## trigonal Al$_{2}$Mn$_{2}$Li$_{2}$O$_{7}$ (P$\bar{3}$1c)
PBE+U results
volume per atom: 13.6 A^3/atom

## Sr2Br3I (P-6m2)
PET-OMAD-S+D3(BJ) (machine-learned potential) results
volume per atom: 45.7 A^3/atom

## monoclinic VTi$_{3}$O$_{8}$ (Cm), biaxial ε$_{∥}$ = -1%, (001) plane
PBEsol results
lattice parameter along the a axis: 11.97 Å
b-axis lattice constant: 3.677 Å
unit-cell parameter c: 6.553 Å
crystallographic density D$_{x}$: 3.882 g/cm3
average nearest-neighbor distance ⟨d$_{NN}$⟩: 1.828 Å
minimum first-shell distance around V: 1.784 Å

## trigonal InGa$_{2}$P$_{3}$ (P3m1), ε$_{biax}$ = -2.25% in the (0001) plane, all other strains zero
GLLB-SC results
hole effective mass (harmonic mean over directions): 0.271 m_e

## monoclinic Al$_{2}$In$_{2}$N$_{3}$As (Cm), -1.2% axial strain in the [010] direction
PET-OMAD-S (machine-learned potential) results
volume per atom: 15.2 A^3/atom

## Ta2O5 (Cmmm), +2.4% biaxial strain in the (010) plane
PBE0@PBE results
computed smallest valence-to-conduction band gap at the same k-point: 4.851 eV
expt.: unstrained Ta2O5 (Amm2): band gap = 4.0 eV (powder, diffuse reflectance)

## monoclinic NiNb$_{7}$Si$_{8}$ (Pm)
r2SCAN results
volume per atom: 15.0 A^3/atom

## pre-perovskite TiPbO$_{3}$ (I4/m)
PBEsol results
computed E$_{gap}$: 2.20 eV

## trigonal Pd$_{6}$SiGe$_{2}$ (P3), ε$_{biax}$ = +2.4% in the (0001) plane, all other strains zero
LDA results
DOS within ~0.2 eV of E$_{F}$: 0.253 states/eV per atom

## trigonal CdPb$_{2}$SeTe$_{2}$ (P$\bar{3}$m1)
PET-OMat-S (machine-learned potential) results
Hill shear modulus: 13.76 GPa
modulus of elasticity (Hill average): 37.35 GPa
elastic stiffness c11: 60.83 GPa
elastic stiffness c12: 35.52 GPa
elastic stiffness c13: 34.45 GPa
elastic stiffness c33: 60.29 GPa

## cubic AlN (F$\bar{4}$3m)
LDA results
computed E$_{gap}$: 3.23 eV
expt.: band gap = 5.34 eV (zinc blende, indirect)

## orthorhombic Al$_{2}$Mn$_{2}$Nd$_{5}$Mg (Cmcm)
PBE results
volume per atom: 26.4 A^3/atom

## L12 AgPt3 (Pm-3m)
PBE results
crystallographic density D$_{x}$: 18.03 g/cm3
average nearest-neighbor distance ⟨d$_{NN}$⟩: 2.826 Å
lattice parameter along the a axis: 3.997 Å
average distance from the Pt site to its 12 nearest neighbors: 2.826 Å
expt.: a = 3.9 Å (AuCu3 I type (L1_2))

## orthorhombic MnCo$_{2}$Fe$_{3}$ (Cmmm)
PET-OMat-S (machine-learned potential) results
remark: without LO-TO splitting
top zone-centre optical mode: 302 cm⁻¹

## WPI, two-dimensional crystal, -1.5% equibiaxial in-plane strain
MACE-MPA-0 (machine-learned potential) results
min. optical phonon freq. at Γ (imag. as negative): 106.5 cm⁻¹

## rock-salt YSe (Fm-3m), -2% biaxial strain in the (001) plane
PBEsol results
min. optical phonon freq. at Γ (imag. as negative): 205.6 cm⁻¹